Calculated properties

With r2SCAN, we obtain for monoclinic Mo2 Nb1 O8 [Cm, monoclinic] a calculated band gap of 0.00 eV.
With r2SCAN+rVV10 with independent particles and HSE06's gap, at long wavelengths, we obtain for monoclinic Cl8 Nb1 Si1 [C2/m, monoclinic] (gap: HSE06, wavelength: 589, thickness: 500) an independent-particle refractive index in the long-wavelength limit of 1.94 and an independent-particle birefringence Δn in the long-wavelength limit of 0.213.
With r2SCAN+U, we obtain for orthorhombic Bi2 Co1 O5 [Cmc21, orthorhombic] a volume per atom of 14.8 Å³ per atom.
Calculations on CoSeS [P213] with PBE yield a volume per atom of 15.2 Å³ per atom.
Calculations on monoclinic Al1 Cs1 O6 Ti2 [C2/c, monoclinic] with r2SCAN+rVV10 yield a G-modulus of 38.2 GPa and a Young's modulus E of 99.9 GPa.
Calculations on hexagonal Ga3 Mg2 Zn1 [P63/mmc, hexagonal] with LDA yield a calculated band gap of 0.00 eV.
Calculations on orthorhombic Bi1 Li1 O2 [Ibam, orthorhombic] with r2SCAN yield a crystal density of 7.01 g/cm3, an energy relative to the most stable decomposition products of 12 meV per atom and a cohesive energy of the solid of 3.98 eV atom⁻¹.
With r2SCAN linear response, mean field, we obtain for orthorhombic F6 Fe1 K1 Mn1 [Pmmm, orthorhombic] a linear-response MFA antiferromagnetic transition temperature T_N of 606 K.
With r2SCAN, we obtain for trigonal Ba1 Bi1 Cl6 K1 [P-31c, trigonal] an E_f of -1.98 eV atom⁻¹.
With r2SCAN, we obtain for cubic Cd1 Ce1 Ni4 [F-43m, cubic] a volume per atom of 14.3 Å³ per atom. Experiment gives Cd1 Ce1 Ni4 (F-43m) a volume of 14.72 Å³/atom (diffraction).
With r2SCAN, we obtain for monoclinic F1 Ge2 Sr2 [C2/m, monoclinic] a net magnetization of 0.00 μ_B/atom.
Calculations on rhombohedral As4 Be4 Cd1 Mg1 [R3m, rhombohedral] with HSE06 yield a calculated band gap of 0.62 eV.
Calculations on P4S3 [R3m] with r2SCAN+rVV10 yield a volume per atom of 24.1 Å³ per atom. When P4S3 (Pnma) is measured, the volume is 24.29 Å³/atom (diffraction).
With r2SCAN, we obtain for monoclinic Co15 Li2 Y2 [C2/m, monoclinic] a volume per atom of 12.8 Å³ per atom.
Calculations on hexagonal Nb1 O1 [P63/mmc, hexagonal] with PBE yield a crystal density of 8.23 g/cm3, an energy relative to the most stable decomposition products of 385 meV per atom, a cohesive energy of the solid of 6.69 eV atom⁻¹ and a total DOS at the Fermi energy of 0.47 per eV per atom. In experiments on Nb1 O1 (Pm-3m), the cohesive energy is 7.3 eV per atom (heat of atomization of crystalline solid). In experiments on Nb1 O1 (cubic, Pm-3m), the density is 7.3 g/cm³ (theoretical density).
Calculations on rock salt MgS [Fm-3m, cubic] with r2SCAN yield an ε_∞ (r2SCAN) of 4.90. As measured, MgS (Fm-3m) has an electronic permittivity of 5.1 (rock salt).
Calculations on orthorhombic Li5 O8 V3 [F222, orthorhombic] with r2SCAN yield an E_f of -2.52 eV atom⁻¹.
With r2SCAN+rVV10, we obtain for KRuO3 [R-3] a largest site-resolved magnetic moment of 1.37 μ_B, a μ_0M of 0.00 T and an energy of the lowest non-ferromagnetic order relative to the ferromagnetic state of -261 meV per magnetic atom.
With PBE, we obtain for orthorhombic Au1 Rb1 Se1 [Cmcm, orthorhombic] a calculated band gap of 1.72 eV.
With PBE, we obtain for HoCoBS [P4/nmm] a crystal density of 7.61 g/cm3, an energy relative to the most stable decomposition products of 123 meV per atom and a total DOS at the Fermi energy of 0.30 per eV per atom.
Calculations on Ba3Mn4Rh2As6 [I4/mmm] with r2SCAN yield a net magnetization of 0.00 μ_B/atom.
Calculations on NaAlSe2 [I4/mcm] with HSE06 yield a net magnetization of 0.00 μ_B/atom.
With vdW-DF3-opt2, we obtain for triclinic Br5 Mo1 Nb1 O3 [P1, triclinic] (NM calculation) a crystal density of 4.19 g/cm3.
Calculations on tetragonal B1 Cu2 Lu1 S4 [I-42m, tetragonal] with r2SCAN yield an E_f of -0.90 eV atom⁻¹.